DFT results

optB88-vdW predicts that AuPtAg (C2/c, no. 15) has an electronic DOS in a window of about ±0.4 eV centered on the Fermi energy of 0.479 states/eV per atom.

PBEsol gives MnFe$_2$ (I4/mmm, no. 139) (remark: doubtful) a total magnetic moment per atom of 0.69 μ_B/atom.

PBE predicts that PbSiGe$_2$ (Pmm2, no. 25) has an electronic DOS in a window of about ±0.4 eV centered on the Fermi energy of 0.101 states/eV per atom.

PET-MAD-S 1.6 (machine-learned potential) gives Zn$_3$HgCdPbSe$_6$ (Cm, no. 8) a bulk elastic modulus of 43 GPa.

PBEsol gives GeSi2C2Sn (P3m1) a formation enthalpy of 0.38 eV atom⁻¹.

HSE06@PBE predicts that a 2D form of MoWS$_2$Se$_2$ (Cm, no. 8) (5L) has a conduction band minimum below the vacuum level of 3.75 eV.

PBEsol predicts that Si$_\text{Ga}$ in Al$_3$GaP$_3$As (Cm, no. 8) (-1% biaxial strain in the (001) plane (indexed on the ordered cell), 1 in 4) has a lattice parameter along the a axis of 12.80 Å, a b lattice parameter of 3.861 Å, a length of lattice vector c of 6.771 Å, an average bond length at the dopant site (4 nearest neighbors) of 2.300 Å and a volumetric strain based on volume per atom of -0.482 %.

AM05 gives Mn$_2$Ba$_2$OSe$_2$F$_2$ (I4/mmm, no. 139) a total magnetic moment per atom of 1.07 μ_B/atom.

SevenNet-l3i5 (machine-learned potential) predicts that NaK$_2$SbS$_4$ (I$\bar{4}$2m, no. 121) has a Debye temperature (elastic) of 127.7 K.

PBE predicts that Zr$_\text{Ti}$ in TaTiSi$_4$ (F222, no. 22) (1/6 substitution) has an electronic DOS in a window of about ±0.4 eV centered on the Fermi energy of 0.281 states/eV per atom.

r2SCAN predicts that a NiPdCoFe$_3$(010) slab (Amm2, no. 38) (5.5 Å thick) has a total magnetic moment per atom of 2.01 μ_B/atom.

PET-OMAD-S+D3(BJ) (machine-learned potential) gives a 2D form of 2H-WSSe (P6$_3$mc, no. 186) (3L) a cleavage energy of 0.99 J m⁻².

LDA gives AgInTe2 (R-3m) an electronic DOS in a window of about ±0.4 eV centered on the Fermi energy of 0.481 states/eV per atom.

PET-OMat-S (machine-learned potential) predicts that neutral N$_\text{i}$ in AlGa$_3$In$_2$N$_6$ (Cm, no. 8) (24-atom cell, μ$_i$ = μ$_i$(pure element)) has an E$_f$ of 3.48 eV.

PBE gives P$_\text{C}$ in CSi$_5$ (C2/m, no. 12) (1/6 substitution) an energy of substitution of -1.20 eV.

r2SCAN+rVV10 predicts that RbCsGe$_2$Br$_6$ (Pm, no. 6) has a calculated widest band gap in the vicinity of the Fermi level of 3.360 eV and a calculated HOMO-LUMO gap of 3.360 eV.

r2SCAN predicts that F substituting for C (site 3 of 4) in Zr2Ta5C7 (C2/m) (1 in 21) has a lattice parameter along the a axis of 5.571 Å, a b lattice parameter of 3.216 Å, a length of lattice vector c of 18.46 Å, an average bond length at the dopant site (6 nearest neighbors) of 2.503 Å and a volumetric strain based on volume per atom of 1.354 %.

r2SCAN predicts that neutral V$_\text{As}$ in chalcopyrite BeSiAs$_2$ (32-atom cell, μ$_i$ = μ$_i$(pure element)) has an E$_f$ of 3.39 eV.

LDA gives NiCoTiSi$_6$ (I4mm, no. 107) a formation enthalpy of -0.50 eV atom⁻¹.

LDA predicts that neutral V$_\text{As}$ in gray As (R$\bar{3}$m, no. 166) (32-atom cell, μ$_i$ = μ$_i$(pure element)) has an E$_f$ of 1.61 eV.

r2SCAN+D3(BJ) predicts that ZrSnS4 (P2/m) (remark: doubtful: the gap is so narrow that the bands may be inverted) has an average electron effective mass of 0.42 m0.

PBE gives a two-dimensional crystal of HfSnTe2Se2 an electronic DOS in a window of about ±0.4 eV centered on the Fermi energy of 0.296 states/eV per atom.

r2SCAN predicts that an AlCu(11$\bar{2}$0) slab (R$\bar{3}$m, no. 166) (5.5 Å thick) has a vacuum work function of 4.08 eV.

In experiments on IrS2 (Pnma), the formation enthalpy is -33 kcal/mol (298 K). PBE predicts that pyrite IrS$_2$ (remark: doubtful: it includes the strain energy of another functional's geometry) has a formation enthalpy of -0.27 eV atom⁻¹.

In experiments on Mo0.25W0.75S2 (alloy, P63/mmc), the optical gap is 1.9 eV (1 layer, reflectance contrast at room temperature). LDA gives Br$_\text{S}$ (site 2 of 4) in MoW$_3$S$_8$ (Pmm2, no. 25) (1/16 substitution) a calculated widest band gap in the vicinity of the Fermi level of 0.511 eV and a calculated HOMO-LUMO gap of 0.000 eV.

r2SCAN+D3(BJ) predicts that a 2D form of Sb$_2$Te$_3$ (R$\bar{3}$m, no. 166) (2L) has an average electron effective mass of 0.49 m0.

PBE gives a CaSrSTe(11$\bar{2}$0) slab (R3m, no. 160) (8.8 Å thick) a conduction band minimum below the vacuum level of 2.37 eV.

PBE+D3(BJ) predicts that CsKH2F4 (I422) has a V/N of 16.9 Å^3/atom.

LDA predicts that a neutral Rb vacancy in RbAuSe (Cmcm) (under +1.5% of biaxial strain in the (001) plane, 24-atom cell) (remark: doubtful: the moment doesn't fit the electron count, so bands are partly filled on this k-mesh) has a net spin magnetic moment per cell of 0.711 μ_B and a maximum site-projected spin moment of 0.094 μ_B.

SevenNet-0 (machine-learned potential) predicts that a neutral O vacancy (next to 1 Ga and 3 Sc) in MgScGaO4 (R3m) (28-atom cell, from the pure elements) has an E$_f$ of 5.21 eV.

PBE predicts that LiZrNbCu (Pmm2) has an electronic DOS in a window of about ±0.4 eV centered on the Fermi energy of 0.840 states/eV per atom.

PBE gives Hg$_\text{Ag}$ in AgPdMg$_2$ (Cmmm, no. 65) (+1.2% biaxial strain in the (110) plane, 1/8 doping) a lattice parameter along the a axis of 4.554 Å, a b lattice parameter of 4.627 Å, a length of lattice vector c of 6.722 Å, an average bond length at the dopant site (14 nearest neighbors) of 3.101 Å and a volumetric strain based on volume per atom of 0.336 %.